{"formula": "Cu2O", "sg": "Pn-3m", "case": "+1.5% biaxial strain in the (111) plane", "xc": "SCAN+rVV10", "ΔE vs. the undeformed cell [meV atom⁻¹]": 1.031, "average in-plane stress (σxx + σyy)/2 (tensile > 0) [GPa]": 0.518}
{"formula": "KSnS3", "sg": "P-1, No. 2", "case": "under biaxial strain of -4.5% in the (001) plane, other dimensions fixed", "xc": "RS-DDH", "computed energy band gap [eV]": 2.74}
{"formula": "Ba2Ga3Al", "sg": "Cm, No. 8", "xc": "HSE06", "computed energy band gap [eV]": 0.00}
{"formula": "wurtzite GaAs", "case": "under biaxial strain of +3% in the (11-20) plane, other dimensions fixed", "xc": "GFN1-xTB (tight binding)", "ΔE vs. the undeformed cell [meV atom⁻¹]": 17.04, "average in-plane stress (σxx + σyy)/2 (tensile > 0) [GPa]": 3.530}
{"formula": "Cu2SiS3", "sg": "Cmc21, No. 36", "xc": "r2SCAN-L", "computed Eg^dir [eV]": 1.627, "lab value": "Cu2SiS3 (Cc): band gap 2.56 eV (powder)"}
{"formula": "TaNbO2I4", "sg": "Cm, No. 8", "xc": "MACE-MPA-0+D3(BJ) (machine-learned potential)", "ΔHf [eV per atom]": -1.59}
{"formula": "NbCo3Al2", "sg": "P4/mmm, No. 123", "case": "pressurized to 5 GPa", "xc": "PBEsol", "volume [A^3/atom]": 11.8}
{"formula": "Tl2MoO2S2", "sg": "C2/c, No. 15", "xc": "PBEsol", "transverse elastic wave velocity in the polycrystal [km s⁻¹]": 0.921, "Debye temperature from elastic wave velocities [K]": 108.1}
{"formula": "WSSe", "sg": "R3m, No. 160", "case": "under biaxial strain of +1.5% in the (0001) plane", "xc": "r2SCAN+D3(BJ)", "frequency of the lowest Γ-point optical mode (negative values denote imaginary frequencies) [cm-1]": 203.1}
{"formula": "Li2Ga2Se3Te", "sg": "C2", "xc": "optB88-vdW", "mh* (harmonic average over directions) [m_0]": 0.419}
{"formula": "Sn2Si3Ge3", "sg": "Cm, No. 8", "xc": "HSE06", "mh* (harmonic average over directions) [m_0]": 0.116, "maximum phonon frequency at Γ (simulation cell) [cm-1]": 389.0, "E_mix (ref. SnSi3 and SnGe3, both Imm2) [meV atom⁻¹]": 11.68}
{"formula": "Ca2SnSiAs4", "sg": "I-4, No. 82", "xc": "PBEsol", "frequency of the lowest Γ-point optical mode (negative values denote imaginary frequencies) [cm-1]": 36.64}
{"formula": "Cs2SnS2O8", "sg": "R-3m, No. 166", "xc": "r2SCAN", "ρ [g/cc]": 4.426, "mean nearest-neighbor separation [Å]": 1.785, "a-axis length [Å]": 5.683, "unit-cell edge length c [Å]": 23.20, "average nearest-neighbor distance at the 6-coordinate Sn site [Å]": 2.624}
{"formula": "Pb5SnSe3Te3", "sg": "P3m1, No. 156", "xc": "PBEsol", "G_VRH [GPa]": 28.65, "VRH-averaged elastic modulus E [GPa]": 71.92, "elastic modulus C11 [GPa]": 85.57, "elastic modulus C12 [GPa]": 23.29, "elastic modulus C13 [GPa]": 38.19}
{"formula": "Ta4Rh3Au5", "sg": "Cm", "xc": "HSE06", "average DOS within approximately ±0.4 eV of the Fermi level [states/eV per atom]": 0.439, "E_mix (ref. TaRh2 and TaAu2, both Cmcm) [meV atom⁻¹]": 22.47}
{"formula": "Li2CaGeSe2S2", "sg": "Fmm2, No. 42", "xc": "AM05", "me* [m_0]": 0.41}
{"formula": "LiYTe2", "sg": "R-3m, No. 166", "xc": "PBEsol", "computed Eg^dir [eV]": 1.969}
{"formula": "ScIn2YN4", "sg": "C2/m, No. 12", "xc": "DD-r2SCANH", "computed Eg^dir [eV]": 3.183}
{"formula": "La5YAu4Cd2", "sg": "I4mm, No. 107", "xc": "r2SCAN", "ΔHf [eV per atom]": -0.69}
{"formula": "MgCd3S2Te2", "sg": "Pm", "xc": "LDA", "computed energy band gap [eV]": 0.41}
{"formula": "Ga7P2As3Sb2", "sg": "R3m", "xc": "r2SCAN", "ρ [g/cc]": 5.098, "mean nearest-neighbor separation [Å]": 2.442, "a-axis length [Å]": 4.060, "unit-cell edge length c [Å]": 69.72, "average nearest-neighbor distance at the 4-coordinate Ga site [Å]": 2.489}
{"formula": "InAl3P3As", "sg": "P3m1", "case": "on the lattice of InGa3P3As", "xc": "GFN1-xTB (tight binding)", "remark": "without LO-TO splitting", "highest phonon wavenumber at q = 0 (without LO–TO splitting) [cm-1]": 396}
{"formula": "BaNb2O6", "sg": "Pbam", "xc": "mTASK", "computed energy band gap [eV]": 3.75, "lab value": "BaNb2O6 (C2221): band gap 3.84 eV (powder, diffuse reflectance)"}
{"formula": "full-Heusler Co2FeSn", "xc": "rMS-RPBEl", "average DOS within approximately ±0.2 eV of the Fermi level [states/eV per atom]": 0.344, "mean magnitude of the group velocity on the Fermi surface [10⁵ m/s]": 5.167, "spin polarization near the Fermi level [%]": -11.21, "maximum local spin moment [Bohr magnetons]": 3.097}